First-principles data

Calculations on ordered Cd0.75Zn0.25S in I-42m with r2SCAN+rVV10 yield a mass per unit volume of 4.70 g/cm3, a formation energy with respect to competing phases of 8 meV atom⁻¹ and a cohesive energy of 3.07 eV/atom.
With r2SCAN meta-GGA, we obtain for Ti6N in P-31m an E_f of -0.6 eV/atom.
With r2SCAN+rVV10, we obtain for GeNb2O6 in C2/c a mass per unit volume of 5.24 g/cm3, a formation energy with respect to competing phases of 26 meV atom⁻¹ and a cohesive energy of 6.43 eV/atom.
With r2SCAN+U, we obtain for AgCrO4 in P-1 a mass per unit volume of 4.39 g/cm3 and a formation energy with respect to competing phases of 41 meV atom⁻¹.
With r2SCAN meta-GGA, we obtain for HoPtSi in Pnma a mass per unit volume of 11.74 g/cm3, a formation energy with respect to competing phases of 8 meV atom⁻¹ and an electronic density of states at the Fermi level N(E_F) of 0.40 per eV per atom.
With r2SCAN meta-GGA, we obtain for the (112) surface of Fe3Pd4 in C2/m a surface energy σ of 1.7 J/m^2.
With isotropic Eliashberg theory in r2SCAN, we obtain for LaPd2Al3 in P6/mmm a T_c (isotropic Migdal–Eliashberg) of 0.5 K. When LaPd2Al3 (P6/mmm) is measured, the superconducting temperature is 0.8 K.
With G₀W₀@r2SCAN (with r2SCAN's spin-orbit coupling added), we obtain for KLaTe2 in R-3m a theoretical smallest direct gap from G0W0 with spin-orbit coupling of 3.18 eV and a theoretical E_g,dir − E_g (G0W0+SOC) of 0.70 eV.
Calculations on ordered Hf0.5Zr0.5TiSb in I4mm with r2SCAN meta-GGA yield a modulus of rigidity (G) of 46 GPa and a Young's modulus E of 123 GPa.
With a thermal average over PBEsol's bands (fitted to HSE06's, with spin-orbit coupling), we obtain for AgAl3As2Se2 in P-4m2 a conductivity effective mass of holes from the HSE06 band structure of 1.047 m0.
Calculations on Ra3Mo2O9 in R-3c (temperature: 900, bands: hse06, carriers: electrons, doping: 19) with strained cells' stresses (r2SCAN) yield a longitudinal elastic constant c_l (input to AMSET) of 109 GPa.
Calculations on Sc3As2Se in Immm with r2SCAN meta-GGA yield an E_f of -1.7 eV/atom.
Calculations on the (31-1) Zr4Zn2O surface in C2/m with r2SCAN meta-GGA yield a surface energy σ of 1.6 J/m^2.
Calculations on Cd3BeSe4 in P-43m with r2SCAN, of the electrons alone, at long wavelengths yield an optical anisotropy Δn of 0.000 and a refractive index n of 2.514.
With r2SCAN meta-GGA, we obtain for Mo3B in Cmcm a v_F (rms) of 3.89 10⁵ m/s, an a-axis plasma frequency of 3.85 eV, a b-axis plasma energy ħω_p of 4.20 eV and a c-axis plasma frequency of 4.87 eV.
Calculations on the (201) ScPdGa surface in Pnma with r2SCAN meta-GGA yield a surface energy σ of 1.4 J/m^2.
Calculations on In2HfO5 in Pnma with r2SCAN meta-GGA yield an E_f of -2.5 eV/atom.
Calculations on ZnPo in F-43m with QSGW with the vertex yield a bandgap E_g (QSGW + vertex) of 0.61 eV and a vertex-corrected QSGW direct band gap of 0.61 eV.
Calculations on the (001) theta-triiron carbide surface with r2SCAN meta-GGA yield a WF of 4.5 eV.
Calculations on CdZn2Te3 in Cc with derived from AMSET without the carriers' screening of phonons (r2SCAN's bands fitted to HSE06's, with spin-orbit coupling), and from the phonons' Boltzmann equation (r2SCAN+rVV10) yield a peak p-type ZT at 900 K with the lattice thermal conductivity scaled from 300 K of 0.619.
Calculations on tetragonal TlInTe2 in I4/mcm with r2SCAN meta-GGA yield a modulus of rigidity (G) of 13 GPa and a Young's modulus E of 33 GPa.
Calculations on Mn4O7 in P-1 with r2SCAN meta-GGA (remark: without LO-TO splitting) yield a highest-frequency Γ mode without LO–TO splitting of 718 cm⁻¹.
With r2SCAN meta-GGA, we obtain for SrNi3Ga2 in P6/mmm a modulus of rigidity (G) of 59 GPa and a Young's modulus E of 151 GPa.
With r2SCAN meta-GGA, we obtain for Ca3BiO6 in R-3 a modulus of rigidity (G) of 22 GPa and a Young's modulus E of 61 GPa.
Calculations on Sr2GaSbO6 in R-3 with r2SCAN meta-GGA yield a mass per unit volume of 6.30 g/cm3, a formation energy with respect to competing phases of -13 meV atom⁻¹ and a cohesive energy of 5.07 eV/atom. In the lab, Sr2GaSbO6 (tetragonal, I4/m) shows a density of 6.22 g/cm³.
With r2SCAN meta-GGA, we obtain for zirconium nickel stannide half-Heusler an E_f of -0.8 eV/atom.
Calculations on ScZr4N4 in I4/m with r2SCAN meta-GGA yield a v_F (rms) of 4.71 10⁵ m/s, an a-axis plasma frequency of 3.64 eV, a b-axis plasma energy ħω_p of 3.64 eV and a c-axis plasma frequency of 4.82 eV.
Calculations on MnI2·2H2O in C2/m with r2SCAN with the gap of HSE06, with independent particles yield an optical constant k of the film at 365 nm of 0.00 and a film RI at 365 nm of 2.00.
Calculations on NaPH2 in C2/c with AMSET without the carriers' screening of phonons (r2SCAN's bands fitted to HSE06's, with spin-orbit coupling) yield a μ_h (AMSET, 900 K) of 2 cm²/(V s), a maximum p-type power factor at 900 K from AMSET of 5.1 μW/(cm K²), a Seebeck coefficient calculated with AMSET at 900 K and a hole concentration of 10¹⁹ cm⁻³ of 532 μV/K, a peak p-type ZT at 900 K with an assumed lattice thermal conductivity of 0.36, a second-best-axis μ_p at 900 K computed with AMSET of 1 cm²/(V s) and a polar optical phonon scattering rate of holes in the pure crystal at 900 K of 1042.2 per ps.
With r2SCAN meta-GGA, we obtain for ScHfN2 in R-3m a signed spin polarisation of the current (majority +, minority −) of 0.00 %, a minimum plasma energy ħω_p over all directions of 6.54 eV, an ω_p (maximum over directions) of 6.81 eV, a product of bulk resistivity and electron mean free path of 10.8 10⁻¹⁶ Ω m², a resistivity–mean free path product along the most favorable axis of 10.2 10⁻¹⁶ Ω m² and a product of bulk resistivity and mean free path along the least favourable axis of 11.2 10⁻¹⁶ Ω m².
With rev-vdW-DF2, we obtain for Pr2NdSi2 in P4/mbm an E_f of -0.6 eV/atom.
Calculations on Ba2YFe3O8 in P4/mmm with r2SCAN+U yield a K_0 of 144 GPa.